First-principles data

With SevenNet-0 (machine-learned potential), we obtain for ScYB$_2$N$_4$ (Cm) (remark: without LO-TO splitting) a highest-frequency Γ mode without LO–TO splitting of 1139 1/cm.
Calculations on AlAuNCl (R3m) (constrained to the AgAlNCl lattice) with PBE+D3(BJ) yield a mean density of states in a window of roughly ±0.2 eV centred on E$_F$ of 0.521 states/eV per atom.
Calculations on Sc4InN5 (R-3m) with DFT (PBE) yield a calculated band gap E$_g$ of 0.5 eV.
With DFT (PBE), we obtain for ilmenite-type manganese metastannate (biaxially strained by -2.25% in the (0001) plane) a total magnetic moment per atom of 0.0 μ_B/atom.
Calculations on PbMg$_5$ (R32) with DFT-LDA yield a mean density of states in a window of roughly ±0.2 eV centred on E$_F$ of 0.432 states/eV per atom.
With DFT (PBE), we obtain for Hf$_2$Li$_6$O$_7$ (C2/c) (uniaxial strain ∥ [100]: -2.4%) a directionally averaged hole effective mass (harmonic mean) of 1.311 m_e, a strain energy per atom of 3.954 meV/atom and an axial stress under uniaxial loading (tensile positive) of -4.804 GPa.
Calculations on AlMnVC (P$\bar{3}$m1) (P3m1 site ordering, fraction of unlike pairs = 0%) with DFT (PBEsol) yield a mean density of states in a window of roughly ±0.4 eV centred on E$_F$ of 0.560 states/eV per atom, a spin polarization ratio near the Fermi energy of -9.07 % and a largest atomic spin magnetic moment of 2.261 μ_B.
Calculations on Pt$_3$RuZr$_4$Si$_4$ (Pm) (+3% axial strain along [010] at fixed cross-section) with DFT (PBE) yield a mean density of states in a window of roughly ±0.4 eV centred on E$_F$ of 0.541 states/eV per atom, a strain energy per atom of 12.23 meV/atom and an axial stress under uniaxial loading (tensile positive) of 7.657 GPa.
Calculations on TiAl$_2$BaO$_6$ (R32) with DFT (PBEsol) yield an average electron effective mass of 0.99 m_e.
Calculations on chalcostibite CuSbS2 (Pnma) (+0.8% biaxial strain in the (001) plane) with DFT (PBE) yield a mean atomic volume of 21 Å³ per atom. Experimentally, unstrained CuSbS2 (Pnma) has a volume of 20.70 Å³/atom (diffraction).
With DFT (PBEsol), we obtain for NbAsP (Cm) (-2.25% uniaxial strain along [010]) a lattice constant a of 9.126 Å, a lattice constant b of 3.233 Å, a c of 13.48 Å, a mass per unit volume of 6.692 g/cm^3, an average distance from each atom to its closest neighbor of 2.510 Å and a smallest first-neighbour distance of arsenic of 2.409 Å.
With DFT (PBEsol), we obtain for Mg3F2Br4 (I4/mmm) (+2.4% biaxial strain in the (001) plane) an ε$_{zz}$ (z normal to the (001) plane) of -0.356 %.
With MACE-MPA-0 (machine-learned potential), we obtain for NiPt$_8$Fe$_7$ (Cmmm) an E$_{form}$ of -0.2 eV atom⁻¹.
With HSE06@PBE, we obtain for ordered ZnS$_{0.5}$Te$_{0.5}$ (P3m1) (uniaxial strain ∥ [1$\bar{1}$00]: -0.75%) a calculated band gap E$_g$ of 1.0 eV. Experiment gives unstrained ZnS0.5Te0.5 (alloy) a band gap of 2.36 eV.
Calculations on calcite-type zinc(II) carbonate with DFT (PBEsol) yield a mean atomic volume of 9 Å³ per atom. When ZnCO3 (R-3c) is measured, the volume is 9.39 Å³/atom (diffraction).
With DFT (PBE), we obtain for TiZr$_2$C$_3$ (P$\bar{3}$m1) a lattice constant a of 3.255 Å, a c of 7.930 Å, a mass per unit volume of 6.080 g/cm^3 and an average distance from each atom to its closest neighbor of 2.283 Å.
With GW (G₀W₀@LDA), we obtain for Na$_3$ClI$_2$ (P$\bar{3}$m1) (biaxially strained by +1.5% in the (0001) plane) a calculated band gap E$_g$ of 5.3 eV.
Calculations on SnGeSi$_2$O$_8$ (Imm2) ((100)-plane biaxial strain: +2.4%, cell clamped out of plane) with DFT-LDA yield a calculated lowest direct band-gap energy E$_{dir}$ of 1.981 eV.
With PBE+D3(BJ), we obtain for WSTe (P6$_3$mc) a lattice constant a of 3.319 Å, a c of 12.83 Å, a mass per unit volume of 9.318 g/cm^3 and an average distance from each atom to its closest neighbor of 2.523 Å.
With HSE03, we obtain for a sheet of MoSe2 (+1.2% uniaxial strain in its plane, at right angles to a shortest lattice vector) a calculated band gap E$_g$ of 1.8 eV.
With DFT-LDA, we obtain for SnGeBi$_2$S$_5$ (R3m) a mean atomic volume of 24 Å³ per atom.
With vdW-DF-C09, we obtain for calcite-type vanadium(III) borate (ferromagnetic (0001) sheets with alternating magnetization) a largest atomic spin magnetic moment of 1.745 μ_B and an energy relative to the ferromagnetically initialized configuration of 158.4 meV per V atom.
Calculations on Mo$_2$WTaGe$_4$Si$_4$ (Imm2) (at 5 GPa) with MACE-MPA-0 (machine-learned potential) yield a mean atomic volume of 14 Å³ per atom.
Calculations on zirconium nickel stannide half-Heusler with GW (G₀W₀@PBE) yield a calculated band gap E$_g$ of 1.0 eV. In experiments on it, the band gap is 0.5 eV (half-Heusler, single crystal, angle-resolved photoemission spectroscopy).